- AuNCO (Cmcm, #63): HSE06+D3(BJ) atomic volume 15.7 Å³ per atom
- CsNaZnO2 (C2/c, #15): vdW-DF3-opt1 atomic volume 16.4 Å³ per atom
- K3HCl2 (P-3m1, #164), +0.75% uniaxial strain along [11-20]: PET-OMat-S (machine-learned potential) atomic volume 29.8 Å³ per atom
- BaMgPt2Si (I-4m2, #119): DFT (LDA) atomic volume 20.1 Å³ per atom
- B4N2PAs (P3m1, #156): MS-B86bl atomic volume 9.4 Å³ per atom
- TlHF2 (R-3m, #166): DFT (LDA) atomic volume 18.1 Å³ per atom
- Ag2ZnSnTe4 (I-42m, #121): MS-PBEl atomic volume 32.1 Å³ per atom
- BiSeO (I4/mmm, #139), -1% uniaxial strain along [001]: PBEsol+D3 atomic volume 20.1 Å³ per atom
- ordered CdSe0.75Te0.25 (Pmmm, #47): DFT (r2SCAN) atomic volume 24.3 Å³ per atom
- AuCNS (R3m, #160): hybrid DFT (HSE06) atomic volume 22.0 Å³ per atom
- ordered Cd0.5Hg0.5Se (P3m1, #156), 2 + 2 superlattice: Stillinger-Weber (force field) atomic volume 27.9 Å³ per atom
- YNi4Sn (Cmmm, #65): MACE-MPA-0 (machine-learned potential) atomic volume 15.4 Å³ per atom
- In3Al2N2P3 (R3m, #160), +2.4% uniaxial strain along [1-100]: hybrid DFT (HSE06) atomic volume 19.4 Å³ per atom
- perovskite rubidium calcium hydride: SCAN atomic volume 18.4 Å³ per atom [measured: volume = 18.80 Å³/atom (diffraction)]
- TiZr2V (F-43m, #216): OFR2 (remark: doubtful) atomic volume 19.5 Å³ per atom
- Ti3V3Al2C4 (P-3m1, #164): hybrid DFT (HSE06) atomic volume 11.6 Å³ per atom
- InGa5PSb5 (Pmm2): PET-OMat-S (machine-learned potential) atomic volume 29.4 Å³ per atom
- CaLu2Au3 (P4/mmm, #123): rSCAN atomic volume 22.3 Å³ per atom
- Lu2B (Fm-3m, #225): DFT (r2SCAN) atomic volume 20.1 Å³ per atom
- LaAg2Al2 (I4/mmm, #139): DFT-PBEsol atomic volume 20.9 Å³ per atom
- AgAuAl2S4 (I-4, #82): DFT (LDA) atomic volume 20.1 Å³ per atom
- CsCl-type TiRu: hybrid DFT (HSE06) atomic volume 14.2 Å³ per atom [measured: volume = 14.42 Å³/atom (diffraction)]
- Li4PoTe (P4/mmm): DFT-PBEsol atomic volume 23.3 Å³ per atom
- V3Cu (Cmmm, #65): DFT (r2SCAN) atomic volume 12.8 Å³ per atom